HSE06 run on Ca3C (Cmme) finished: computed energy gap = 0.00 eV
EAM (force field) run on Ta3Co5 (Cmmm), -2.4% uniaxial strain along [010] (remark: doubtful: it relaxed to a cell whose proportions differ from the given one's by over 8%) finished: mean atomic volume = 13.0 Å³/atom
PBE0 run on Ba2SrTi3O9 (Cm) finished: computed lowest direct band-gap energy E_dir = 4.496 eV
HSE06 run on Zr3GeO8 (I-42m), -1.6% uniaxial strain along [001] finished: length of lattice vector a = 5.019 angstrom, lattice parameter c = 10.29 angstrom, calculated density = 6.078 g/cm^3, mean nearest-neighbor separation = 1.939 angstrom, d_min(Zr–first shell) = 2.044 angstrom, longest Zr bond length in the first coordination shell = 2.242 angstrom [measured: unstrained Zr3GeO8 (I-42m): a = 5.005, c = 10.452 Å (diffraction)]
PBEsol run on MnIrPt6 (I4/mmm), +2.4% biaxial strain in the (001) plane, other dimensions held finished: net magnetization = 0.00 μB per atom
PET-OMat-S (machine-learned potential) run on Pd6NiSn (P4/mmm) finished: ΔH_f = -0.22 eV per atom
PET-OMAD-S (machine-learned potential) run on Li3AgLu4Se8 (P-3m1) finished: bulk modulus = 52 GPa
r2SCAN+D3(BJ) run on ZrAs2O6F2 (P-3m1) finished: electron band mass = 0.63 m0
optB88-vdW run on Co2NiRuAl4 (Pmm2) finished: net magnetization = 0.03 μB per atom
r²SCAN run on IrNi5 (P-62m) finished: electronic density of states near the Fermi level (within about 0.2 eV) = 1.210 states/eV per atom, spin polarization near the Fermi level = -73.39 %, maximum local spin moment = 0.856 μ_B
r²SCAN run on WCo2Zn (P4/mmm), -0.8% biaxial strain in the (001) plane finished: electronic density of states near the Fermi level (within about 0.2 eV) = 0.624 states/eV per atom, Fermi-surface average of v_F = 4.568 10⁵ m/s, E(ε) − E(0) = 1.480 meV per atom, mean in-plane stress (negative in compression) = -2.359 GPa
PBEsol run on LaYO2Te (I4mm), -0.8% biaxial strain in the (001) plane finished: harmonic average of the effective mass of holes over crystal directions = 0.447 m0, E(ε) − E(0) = 1.503 meV per atom, mean in-plane stress (negative in compression) = -1.516 GPa
r²SCAN run on CuMn2InS4 (I-42m), on the lattice of CuMn2InSe4 finished: maximum local spin moment = 4.458 μ_B
PBEsol run on Ag2CdSiS4 (I-42m) (remark: doubtful) finished: mean electronic dielectric constant ε_∞ = 6.944, directionally averaged long-wavelength refractive index = 2.635
HSE12 run on Fe2Sb3 (R-3c) (remark: doubtful) finished: mean atomic volume = 22.5 Å³/atom
r²SCAN run on Na2IrF6 (P-31m), +1% biaxial strain in the (0001) plane finished: mean atomic volume = 13.3 Å³/atom